1. trigonal Al$_{3}$Ag$_{5}$ (No. 156): r2SCAN meta-GGA volume 16.7 Å³/atom
2. monoclinic W$_{5}$MoNb (No. 8), -1.5% biaxial strain in the (001) plane: DFT (PBEsol) (remark: doubtful: it relaxed to a cell whose proportions differ from the given one's by over 8%) density of states within about 0.2 eV of the Fermi level 0.408 states/eV per atom, energy relative to the unstrained cell 11.08 meV/atom, mean in-plane stress, positive in tension -7.393 GPa
3. tetragonal AuCuBa$_{4}$Sb$_{2}$ (No. 123): BEEF-vdW energy of formation -0.84 eV/atom
4. tetragonal Sn$_{2}$MgLu (No. 129): DFT (PBEsol) computed band gap 0.00 eV
5. Y4HfZr3O14 (R-3m), -3% biaxial strain in the (0001) plane: r2SCAN meta-GGA lattice constant a 7.186 Å, lattice constant c 18.60 Å, density 6.178 g/cm³, mean distance to the nearest neighbour 2.097 Å, shortest distance from O to its first shell of neighbours 2.043 Å, longest distance from O to its first shell of neighbours 2.301 Å
6. TaTi2O6 (P-31m), P-31m order with 33% unlike pairs: DFT (PBEsol) density of states within about 0.4 eV of the Fermi level 0.544 states/eV per atom, spin polarisation near the Fermi level 16.72 %, largest spin moment on one atom 0.231 μB
7. orthorhombic NiLi$_{2}$Sr (No. 63), on the lattice of SrLi2Pd: r2SCAN meta-GGA density of states within about 0.2 eV of the Fermi level 0.409 states/eV per atom, shear modulus (Hill average) 13.02 GPa, Young's modulus (Hill average) 32.44 GPa, Poisson's ratio (Hill average) 0.246, longitudinal speed of sound in a polycrystal 3.701 km/s, transverse speed of sound in a polycrystal 2.149 km/s
8. orthorhombic Pd$_{5}$SrGe$_{2}$ (No. 71): r2SCAN meta-GGA volume 17.9 Å³/atom
9. rhombohedral GaFe$_{3}$Mn$_{2}$S$_{8}$ (No. 166): HSE06 hybrid DFT (remark: doubtful) volume 17.6 Å³/atom
10. rhombohedral Ti$_{5}$Sc$_{3}$P$_{8}$ (No. 166): SOGGA density of states within about 0.4 eV of the Fermi level 0.487 states/eV per atom
11. NaCl-type BaS, +0.8% biaxial strain in the (111) plane: GW (G0W0@HSE06) computed smallest direct gap 4.016 eV; vs experiment: unstrained BaS (NaCl structure, Fm-3m): smallest direct gap = 3.94 eV (2 K, at X)
12. trigonal Sn$_{3}$SeTe$_{2}$ (No. 164), P3m1 order with 17% unlike pairs: r2SCAN meta-GGA energy relative to the P-3m1 order with 33% unlike pairs 0.559 meV/atom
13. KScSSe (R3m): DFT (PBEsol) static permittivity 14.9
14. triclinic C$_{6}$H$_{4}$S$_{4}$ (No. 2), at 4 GPa: rVV10 volume 12.0 Å³/atom; vs experiment: C6H4S4 (P-1) at ambient pressure: volume = 14.46 Å³/atom (100 K, diffraction)
15. WNbTe₅ (P2₁/m): rev-vdW-DF2 volume 27.0 Å³/atom
16. tetragonal GaNiCo$_{2}$ (No. 123): HSEsol lowest optical phonon at the zone centre (negative if imaginary) 163.1 cm⁻¹